Crystal	Symmetry	System	Functional	Mean atomic volume [Å³/atom]	experiment
cubic Zr3Ni3Sb4 (zirconium nickel antimonide)	No. 220	5 GPa	r²SCAN	18	Zr3Ni3Sb4 (I-43d) at ambient pressure: volume 18.60 Å³/atom (295 K, diffraction)
Al3V3N8	R-3m	-	PET-OMAD-S (machine-learned potential)	10	-
orthorhombic V4Ir7Si2 (vanadium iridium silicide)	No. 55	-	GGA-PBE	14	-
Ca2Sn2Se3Te3	Cm	-	GGA-PBEsol	29	-
trigonal In5GaP6 (indium gallium phosphide)	No. 156	uniaxial [0001] strain of +0.75%	PET-OMat-S+D3(BJ) (machine-learned potential)	25	-
InAlPSb	P3m1	-	PET-OMAD-S (machine-learned potential)	27	-
cubic TiZrSrBaO6	No. 216	-	SevenNet-l3i5+D3(BJ) (machine-learned potential)	14	-
LuMgAlC2	P-4m2	-	GGA-PBE	15	-
NiCuAl2	P4/mmm	-	GGA-PBEsol	12	-
cubic NiSi2 (nickel silicide)	No. 225	-	r²SCAN	13	volume 13.17 Å³/atom (diffraction)
tetragonal ordered Mg0.5Zn0.5Te	No. 115	-	GGA-PBE	32	-
monoclinic ordered Sn0.5Si0.5O2	No. 3	1.5 GPa	rigid-ion Morse (force field)	14	-
orthorhombic ordered Sn0.1Si0.9	No. 44	-	GFN1-xTB (tight binding)	23	-
orthorhombic Ni2OSBr2	No. 25	1.5 GPa	rev-vdW-DF2	18	-
trigonal Zn3HgS2Te2	No. 156	-	GGA-PBEsol	25	-
orthorhombic CdMn2O5 (cadmium manganese oxide)	No. 63	-	PBE+U	12	-
hexagonal AgCdN (silver cadmium nitride)	No. 194	-	PET-OMat-S (machine-learned potential)	17	-
tetragonal AuBi3 intermetallic	No. 123	-	LDA	29	-
open-framework Si (Si24)	-	uniaxial [010] strain of -3.6%	MACE-MPA-0 (machine-learned potential)	21	unstrained Si (Fd-3m): volume 20.02 Å³/atom (298 K, diffraction)
monoclinic Sn4SSe2Te	No. 12	-	PET-OMAD-S (machine-learned potential)	27	-
LaPt2Si2	I4/mmm	-	GGA-PBE	19	-
cubic SrTiO3	Pm-3m	+1.6% biaxial strain in the (001) plane	GGA-PBE	13	unstrained SrTiO3 (Pm-3m): volume 11.85 Å³/atom (diffraction)
monoclinic ordered Zr0.5Hf0.5O2	No. 11	6 GPa	GGA-PBEsol	11	-
CsKH2F4	I422	+1.6% biaxial strain in the (001) plane	PET-OMat-S+D3(BJ) (machine-learned potential)	17	-
cubic Cu2O (copper oxide)	No. 224	uniaxial [111] strain of +1.5%	rigid-ion Morse (force field)	13	unstrained Cu2O (Pn-3m): volume 12.96 Å³/atom (diffraction)
TaSbSe5	I4mm	-	GGA-PBE	47	-
tetragonal HfCo4Al8 intermetallic	No. 139	+4.5% (110) biaxial strain	MACE-MPA-0 (machine-learned potential)	15	-
monoclinic CdAl4O7 (cadmium aluminum oxide)	No. 15	uniaxial [100] strain of -1.2%	PET-OMAD-S (machine-learned potential)	12	-
rhombohedral ordered CoGe0.25Si0.75	No. 146	-2.25% (0001) biaxial strain	SCAN	10	-
orthorhombic TaIrNi intermetallic	No. 62	-	GGA-PBEsol	14	-
wurtzite AlAs	No. 186	+1.5% (0001) biaxial strain	GGA-PBE	24	unstrained AlAs (F-43m): volume 22.67 Å³/atom (diffraction)
cubic TaAl intermetallic	No. 221	-	GGA-PBEsol	16	-